First-principles data

Q: What does PBEsol give for In₄NPAs₂ (space group P4̄2m, #111) (pressure: 0.5 GPa)?
A: The volume is 23.6 Å³ per atom.

Q: What does PBE give for niobium vanadium carbide (NbVC₂) (space group R3̄m, #166)?
A: The volume is 10.2 Å³ per atom.

Q: What does PET-OMAD-S (machine-learned potential) give for lithium niobium sulfide (LiNbS₃) (space group R3c, #161) (pressure: 16 GPa)?
A: The volume is 15.2 Å³ per atom.

Q: What does r2SCAN give for intermetallic Be₁₂Pt (space group I4/mmm, #139)?
A: The volume is 8.4 Å³ per atom.

Task: estimate the PET-OMat-S (machine-learned potential) result for Ba₃PBi (space group P6̄m2, #187).
Answer: volume 50.3 Å³ per atom

Q: What does PET-OMAD-S (machine-learned potential) give for β-tin germanium (space group I4₁/amd, #141)?
A: The volume is 18.3 Å³ per atom.
In experiments on Ge (Fd-3m), the volume is 22.64 Å³/atom (298 K, diffraction).

Task: estimate the r2SCAN result for KAlHf2O6 (space group P4/mmm).
Answer: volume 13.1 Å³ per atom

Task: estimate the PET-MAD-S 1.6 (machine-learned potential) result for ordered NiGe₀.₅Si₀.₅ (space group Pmc2₁, #26) (-1.5% (001) biaxial strain).
Answer: volume 12.4 Å³ per atom

Task: estimate the WC result for lithium zinc cadmium arsenide (Li₄ZnCd₃As₄) (space group P4̄3m, #215) (pressure: 2 GPa).
Answer: volume 18.8 Å³ per atom

Task: estimate the PBE result for LaCu2 (space group P6/mmm).
Answer: volume 20.9 Å³ per atom
Experimentally, it has a volume of 20.81 Å³/atom (diffraction).

Q: What does PBE give for cobalt nickel silicide (CoNi₄Si₁₀) (space group C2/m, #12) (+0.5% (001) biaxial strain)?
A: The volume is 13.3 Å³ per atom.

Task: estimate the revTPSS result for rock salt hafnium(III) nitride.
Answer: volume 11.5 Å³ per atom
Experiment gives HfN (Fm-3m) a volume of 11.53 Å³/atom (diffraction).

Task: estimate the PET-OMat-S+D3(BJ) (machine-learned potential) result for Cd₂PI (space group R3m, #160) (-1.5% (0001) biaxial strain).
Answer: volume 30.6 Å³ per atom

Q: What does EAM (force field) give for intermetallic FeCo₂Pt (space group Pmm2, #25) (+2.4% uniaxial strain parallel to [010])?
A: The volume is 11.7 Å³ per atom.

Q: What does MACE-MPA-0 (machine-learned potential) give for intermetallic CeRhIn₅ (space group P4/mmm, #123) (-2.4% (001) biaxial strain)?
A: The volume is 23.3 Å³ per atom.

Q: What does PBEsol give for HfWCN (space group P3m1)?
A: The volume is 11.0 Å³ per atom.

Task: estimate the PBE result for ordered Mg₀.₇₅Zn₀.₂₅O (space group I4/mmm, #139).
Answer: volume 9.7 Å³ per atom

Q: What does PW91 give for burnt lime (pressure: 12 GPa)?
A: The volume is 12.9 Å³ per atom.
Experiment gives CaO (Fm-3m) at ambient pressure a volume of 13.92 Å³/atom (300 K, diffraction).

Task: estimate the LAK result for spinel iron thiochromite.
Answer: volume 18.5 Å³ per atom
In the lab, it shows a volume of 17.85 Å³/atom (diffraction).

Task: estimate the PET-OMat-S (machine-learned potential) result for cuprite-type disilver oxide.
Answer: volume 18.6 Å³ per atom
Measurements on it find a volume of 17.98 Å³/atom (diffraction).

Task: estimate the PET-MAD-S 1.6 (machine-learned potential) result for tin germanide (SnGe₅) (space group C2/m, #12) (+1% (001) biaxial strain).
Answer: volume 25.3 Å³ per atom

Task: estimate the PBEsol result for Ge4WSnO8 (space group P2/m).
Answer: volume 13.6 Å³ per atom

Q: What does PBE+D3(BJ) give for MoTiS₂Te₂ (space group P3m1, #156)?
A: The volume is 21.2 Å³ per atom.

Q: What does AM05 give for Hf3ZrN2 (space group Amm2) (at 20 GPa)?
A: The volume is 14.0 Å³ per atom.

Task: estimate the PBE+D3 result for NaZnP (space group P4/nmm).
Answer: volume 18.3 Å³ per atom

Task: estimate the MACE-MPA-0 (machine-learned potential) result for ZrHf₃Ba₄O₁₀S₂ (space group P4mm, #99) (+2% (001) biaxial strain).
Answer: volume 17.2 Å³ per atom

Task: estimate the r2SCAN result for niobium monophosphide (space group I4₁md, #109).
Answer: volume 15.9 Å³ per atom

Task: estimate the PBE result for lead germanide (PbGe₉) (space group Imm2, #44).
Answer: volume 25.6 Å³ per atom

Task: estimate the PBE result for nickel indium antimonide (Ni₂InSb) (space group Pmn2₁, #31) (-1% uniaxial strain parallel to [100]).
Answer: volume 17.2 Å³ per atom

Q: What does SevenNet-0+D3(BJ) (machine-learned potential) give for Ga5Al3Se6S2 (space group P3m1) (-1% biaxial strain in the (0001) plane)?
A: The volume is 23.6 Å³ per atom.

Q: What does LDA give for NiMnP₂S₆ (space group C2, #5) (-2.4% (001) biaxial strain)?
A: The volume is 16.6 Å³ per atom.

Q: What does GFN1-xTB (tight binding) give for ordered Zr₀.₂₅Ti₀.₇₅N (space group C2/m, #12) (+3% (010) biaxial strain)?
A: The volume is 9.8 Å³ per atom.